Simulation summary

With PET-OMAD-S (machine-learned potential), we obtain for ordered SrHf<sub>0.5</sub>Ti<sub>0.5</sub>O<sub>3</sub> (P4/mmm, no. 123) a volume of 12.8 A^3/atom.
With GFN1-xTB (tight binding), we obtain for ordered Sn<sub>0.25</sub>Ge<sub>0.75</sub> (P-4m2, no. 115) ((110)-plane biaxial strain: -1%) a volume of 25.8 A^3/atom.
With PET-OMat-S (machine-learned potential), we obtain for Zn6S2Se3Te (Cm) a volume of 23.3 A^3/atom.
With MACE-MPA-0 (machine-learned potential), we obtain for Re<sub>3</sub>O<sub>4</sub> (R-3m, no. 166) a volume of 10.4 A^3/atom.
Calculations on BP (P6<sub>3</sub>/mmc, no. 194) with DFT-LDA yield a volume of 15.4 A^3/atom. In the lab, BP (F-43m) shows a volume of 11.68 Å³/atom (diffraction).
Calculations on MgGeN<sub>2</sub> (P3m1, no. 156) with DFT (PBEsol) yield a volume of 12.0 A^3/atom.
Calculations on Mg<sub>2</sub>Co<sub>3</sub>Pd<sub>3</sub>C<sub>2</sub> (P-4m2, no. 115) with MACE-MPA-0 (machine-learned potential) yield a volume of 12.3 A^3/atom.
With DFT (PBEsol), we obtain for ZnY<sub>6</sub>SiN<sub>8</sub> (Pm, no. 6) a volume of 15.5 A^3/atom.
With revPBE+D3(BJ), we obtain for ordered AlAs<sub>0.5</sub>Sb<sub>0.5</sub> (R3m, no. 160) ((10-10)-plane biaxial strain: +1.6%) a volume of 25.8 A^3/atom.
With vdW-DF2, we obtain for TiOsP (P-62m, no. 189) ((10-10)-plane biaxial strain: -1%) a volume of 14.8 A^3/atom.
With DFT (PBE), we obtain for La<sub>2</sub>TaAsO<sub>8</sub> (Cm, no. 8) ((001)-plane biaxial strain: -2%) a volume of 13.1 A^3/atom.
Calculations on ordered NiPtGe<sub>0.5</sub>Si<sub>1.5</sub> (Pm, no. 6) (external pressure of 5 GPa) with DFT (PBEsol) yield a volume of 13.4 A^3/atom.